DFT results

Task: estimate the r2SCAN result for TaWIr6 intermetallic (No. 187).
Answer: electronic density of states near the Fermi level (within about 0.2 eV) 0.409 states/eV per atom

Task: estimate the r2SCAN result for KHCl2 (No. 140) (in the unit cell of KHBr2).
Answer: frequency of the lowest Γ-point optical mode (negative values denote imaginary frequencies) 40.95 cm^-1, average ε∞ 2.248, polarization-averaged long-wavelength refractive index 1.499 and double refraction (ne − no) -0.113

Q: What does PBEsol give for Hf2RuPd (Fm-3m) (remark: without LO-TO splitting)?
A: The top zone-centre optical mode is 159 cm^-1.

Task: estimate the r2SCAN result for BaAu2TiTe4 (barium gold titanium telluride) (No. 23).
Answer: enthalpy of formation -0.79 eV atom⁻¹

Task: estimate the HSE06 result for Mg2Cu3Ge (magnesium copper germanide) (No. 166).
Answer: calculated VBM–CBM gap 0.00 eV

Q: What does r2SCAN give for LaScSe3 (Pnma)?
A: The enthalpy of formation is -2.19 eV atom⁻¹.

Q: What does PBEsol+D3(BJ) give for KInSi (P-6m2)?
A: The volume per atom is 29.0 Å^3/atom.

Q: What does GW (G0W0 from HSE06) give for C40 chromium disilicide (+4.5% axial strain in the [11-20] direction)?
A: The calculated VBM–CBM gap is 0.66 eV.
Experiment gives unstrained CrSi2 (C40, P6222) a band gap of 0.35 eV (single crystal).

Q: What does r²SCAN+SOC give for YPt6Sb (yttrium platinum antimonide) (No. 123)?
A: The calculated VBM–CBM gap is 0.00 eV.

Q: What does HSE06 give for Cd2Zn2S3Se (No. 38) (remark: doubtful: it includes the strain energy of another functional's geometry)?
A: The enthalpy of formation is -0.81 eV atom⁻¹.

Q: What does PBE0 give for chalcopyrite cadmium germanium phosphide?
A: The volume per atom is 22.4 Å^3/atom.
In the lab, CdGeP2 (I-42d) shows a volume of 22.15 Å³/atom (diffraction).

Task: estimate the r2SCAN result for CdSb2 (cadmium antimonide) (No. 98) (+0.75% isotropic strain within the (110) plane) (remark: doubtful: the gap is so narrow that the bands may be crossed or inverted).
Answer: calculated VBM–CBM gap 0.11 eV